First-principles data

When C49 hafnium disilicide (Cmcm) is calculated with r2SCAN+rVV10, from the optical spectrum, the intraband plasma frequency is 3.95 eV. When it is measured, the plasma energy is 1.5 eV (Drude parameters from optical data collated by Nava et al.).

We ran r²SCAN on Ti₂InC MAX phase and found that its total magnetic moment per atom is 0.00 Bohr magnetons per atom.

When Li₂ZnO₂ (P4̄m2) is calculated with r2SCAN+D4, the ΔHf is -1.80 eV atom⁻¹.

When hexagonal ZIS (P3m1) is calculated with r2SCAN+rVV10, the ΔHf is -0.76 eV atom⁻¹.

When strontium thiocyanate (Pnnm) is calculated with PBEsol, the density is 2.41 g/cc.

When Sn₂(BF₄)F₃ (P3m1) is calculated with r²SCAN, the volume is 17.5 Å³/atom. In the lab, Sn2(BF4)F3 (P21/c) shows a volume of 16.80 Å³/atom (diffraction).

When CaIn₂Te (I4/mmm) (wavelength: 633, thickness: 10) is calculated with PBEsol, for the best-conducting or the mean polarisation, the lowest plasmon excitation energy (polarization-averaged or polarized along the best-conducting direction) is 12.37 eV.

We ran DD-RSH-CAM with spin-orbit coupling on PbBrCl3 (P-1) and found that its theoretical energy by which the lowest direct gap exceeds the band gap with the DD-RSH-CAM functional is 0.11 eV.

When lead bromochloride (P4/nmm) is calculated with r2SCAN+rVV10, the lowest optical phonon frequency at Γ is 27 cm-1, the highest optical phonon frequency for q → 0 including the nonanalytic term is 198 cm-1 and the smallest eigenvalue of the total (electronic + ionic) static dielectric tensor is 30.29.

We ran r2SCAN, for the best-conducting or the mean polarisation on Y₆Se₅ (C2/m) and found that its lowest plasmon excitation energy (polarization-averaged or polarized along the best-conducting direction) is 12.39 eV.

We ran r2SCAN+rVV10 on CsNbI₆ (F4̄3m) and found that its ΔHf is -0.82 eV atom⁻¹.

When PbInCl₃ (R3c) is calculated with r2SCAN, of the electrons alone, at long wavelengths, the refractive index anisotropy (Δn) is 0.202 and the RI is 2.194.

We ran r²SCAN on CsZn4Sb3 (R-3c) and found that its density is 5.61 g/cc, its cohesion energy is 1.97 eV atom⁻¹ and its N(EF) is 0.183 per eV per atom.

We ran r²SCAN on LiMgBN₂ (I4̄m2) and found that its ε∞ is 3.00, its lowest optical phonon frequency at Γ is 256 cm-1 and its highest optical phonon frequency for q → 0 including the nonanalytic term is 1864 cm-1.

When MgTiRh₂ (Fm3̄m) is calculated with r²SCAN, the density is 7.97 g/cc, the energy relative to competing phases is 10 meV/atom, the cohesion energy is 5.15 eV atom⁻¹ and the N(EF) is 0.14 per eV per atom.

We ran G0W0 from r2SCAN (with r2SCAN's spin-orbit coupling added) on LaBiNb₂O₈ (C2) and found that its theoretical G0W0+SOC direct band gap is 4.31 eV and its smallest vertical gap minus band gap by single-shot GW including spin-orbit effects is 0.12 eV.